Computed values

Within PBE0@PBE, the (100) surface of monoclinic Ga2O3 (18.2 Å thick) is found to have an electron affinity of 4.38 eV. In the lab, the (100) surface of Ga2O3 (C2/m) shows an electron affinity of 4 eV (single crystal, (100) face, photoemission spectroscopy). Within PBE, the (100) surface of CdZn4Se5 (I-4m2, No. 119) (4.1 Å thick) is found to have an electron affinity of 3.58 eV. Within WC, the (010) surface of CaZn3O4 (Amm2, No. 38) (11.8 Å thick) is found to have an electron affinity of 3.85 eV. The (110) surface of LiH (Fm-3m, No. 225) (4.2 Å thick) was studied in PBE, where its electron affinity equals 1.36 eV. The (11-20) surface of GaAlAsSb (R3m, No. 160) (8.4 Å thick) was studied in LDA, where its electron affinity equals 4.20 eV. A 2D form of Sb2S3 was studied in RPBE, where its electron affinity equals 4.11 eV. The (110) surface of chalcopyrite CuGaS2 (7.6 Å thick) was studied in PBE, where its electron affinity equals 4.09 eV. Within PBE+D3(BJ), a 2D form of Ga2SeS (Cm, No. 8) (layer count 2) (remark: doubtful) is found to have an electron affinity of 3.74 eV. A 2D form of BaSrBi4O8 was studied in PBEsol (remark: doubtful), where its electron affinity equals 2.14 eV. Within WC, a (010) film of LaBO3 (about 8 Å thick, with Se for the outermost O) is found to have an electron affinity of 3.31 eV. A 2D form of 2H-SnS2 (P-3m1, No. 164) (layer count 2) was studied in HSE06@PBE, where its electron affinity equals 4.98 eV. In the lab, SnS2 (P-3m1) shows an electron affinity of 4.16 eV (single crystal, 300 K, slight surface contamination, possible band bending, XPS and IPES). Within HSE06@PBE, the (001) surface of GeO2 (Pa-3) (7.1 Å film) is found to have an electron affinity of 6.20 eV. The (100) surface of cotunnite-type CaH2 (Pnma) (14.8 Å film) was studied in PBE+D3, where its electron affinity equals 2.41 eV. Within LDA, the (010) surface of SiO2 (Cc) (8.7 Å film) is found to have an electron affinity of 5.24 eV. In experiments on SiO2 (amorphous), the electron affinity is 0.9 eV (298 K). Within PW91, a 2D form of alpha-GeSe (thickness 1 layer) is found to have an electron affinity of 3.44 eV. In the lab, GeSe (Pnma) shows an electron affinity of 4.27 eV (ionisation energy less the band gap). Within HSE06@PBE, the (11-20) surface of InGaPAs (R3m, No. 160) (4.1 Å thick) is found to have an electron affinity of 3.34 eV.